crystal & space group & case & experiment & functional & remark & result \\
\hline
ScMnNiPt & F-43m & - & - & MS2 & - & atomic volume 15 Å3/atom \\
orthorhombic Ca$_3$SnS$_4$ & #47 & keeping the Ca$_3$GeS$_4$ lattice & - & HISS & - & computed band gap 0.6 eV \\
SnGe3C2 & P3m1 & -0.8% biaxial strain in the (0001) plane & - & DFT (r2SCAN) & - & lowest q = 0 optical phonon frequency ν$_{opt}$ (minus sign if imaginary) 70.17 1/cm \\
orthorhombic Ti3MoCN & Imm2 & - & - & DFT (r2SCAN) & - & formation enthalpy -0.9 eV per atom \\
tetragonal Be$_2$CuInTe$_4$ & #121 & keeping the Be$_2$CuGaTe$_4$ lattice & - & DD-r2SCANH & - & computed band gap 1.6 eV \\
tetragonal W$_2$IrRh & #123 & - & - & DFT (PBEsol) & - & single-crystal elastic constant C13 228.5 GPa; single-crystal elastic constant C33 577.9 GPa; single-crystal elastic constant C44 227.4 GPa; VRH Poisson's ratio 0.269; longitudinal wave velocity of the polycrystalline aggregate 5.622 km s⁻¹; polycrystalline transverse sound velocity 3.161 km s⁻¹ \\
rhombohedral TaV$_5$C$_3$ & #146 & - & - & DFT (PBEsol) & - & single-crystal elastic constant C44 81.80 GPa; VRH Poisson's ratio 0.287; longitudinal wave velocity of the polycrystalline aggregate 7.107 km s⁻¹; polycrystalline transverse sound velocity 3.882 km s⁻¹; Debye temperature Θ$_D$ from the average sound velocity 577.2 K \\
trigonal RbInSbH & #156 & - & - & SevenNet-0+D3(BJ) (machine-learned potential) & - & atomic volume 30 Å3/atom \\
Ag6In & C2/m & - & - & SG4 & - & formation enthalpy 0.0 eV per atom \\
cubic CrMn$_2$Ni & #225 & +1.2% isotropic strain within the (001) plane & - & PBEsol+DMFT & - & maximum dynamically screened moment of a d shell in the paramagnetic state 1.846 μB; max. d-shell μ$_{inst}$ 2.659 μB; QP mass enhancement 3.235 \\
trigonal CSi$_{11}$ & #156 & - & - & DFT (r2SCAN) & - & density 2.399 g cm⁻³; average nearest-neighbor distance 2.238 Å; a 3.718 Å; lattice parameter c 18.56 Å; average C-site bond length (4 nearest neighbors) 2.148 Å \\
fluorite-type PtSn$_2$ & - & - & volume = 22.19 Å³/atom (diffraction) & hybrid DFT (HSE06) & - & atomic volume 23 Å3/atom \\
orthorhombic NaCaClBr$_2$ & #63 & - & - & DFT (PBEsol) & - & atomic volume 27 Å3/atom \\
trigonal WRe$_3$S$_6$Te$_2$ & #156 & - & - & PBEsol+SOC & - & density of states within about 0.4 eV of the Fermi energy 0.550 states/eV per atom; maximum local spin moment 0.181 μB; largest magnitude of the atomic orbital moment μ$_L$ 0.081 μB \\
Rb2LiTlI4 & P2/m & - & - & DFT (PBEsol) & without LO-TO splitting & highest optical phonon frequency at Γ 144 1/cm \\
hexagonal Ti$_4$C$_2$AsP & #187 & - & - & AM05 & - & density of states within about 0.2 eV of the Fermi energy 0.636 states/eV per atom \\
Sn3Si6C & Imm2 & +2% biaxial strain in the (001) plane & - & DFT (PBEsol) & - & longest center-to-vertex distance in the C coordination polyhedron 2.314 Å; lattice strain Δd/d$_0$ of the (001) planes -1.780 % \\
cubic CsKRbIrH$_6$ & #216 & - & - & DFT (r2SCAN) & - & static k value 9 \\
pyrochlore Lu$_2$V$_2$O$_7$ & #227 & +2.4% strain along [110], no Poisson relaxation & Lu2V2O7 (Fd-3m): net moment = 0.176 μB/atom (at 5 K, by magnetisation measurements, on a polycrystal) & DFT (r2SCAN) & - & net magnetic moment μ 0.2 Bohr magnetons per atom \\
BeHg3S2Se2 & Fmm2 & -2% biaxial strain in the (001) plane & - & DFT (r2SCAN) & without LO-TO splitting & highest optical phonon frequency at Γ 519 1/cm \\
trigonal InGaAlP$_3$ & #156 & - & - & PET-OMAD-S (machine-learned potential) & - & formation enthalpy -0.4 eV per atom \\
cubic CaPdAg$_4$ & #216 & - & - & MACE-MPA-0 (machine-learned potential) & - & formation enthalpy -0.2 eV per atom \\
chalcopyrite zinc germanium dinitride & - & - & - & PET-OMat-S+D3(BJ) (machine-learned potential) & - & single-crystal elastic constant C44 138.7 GPa; VRH Poisson's ratio 0.260; longitudinal wave velocity of the polycrystalline aggregate 7.018 km s⁻¹; polycrystalline transverse sound velocity 3.996 km s⁻¹; Debye temperature Θ$_D$ from the average sound velocity 586.7 K \\
theta-aluminum(III) oxide & - & -1.5% uniaxial strain parallel to [010] & unstrained Al2O3 (θ, C2/m): band gap = 7.4 eV & r2SCAN+rVV10 & - & computed band gap 5.6 eV \\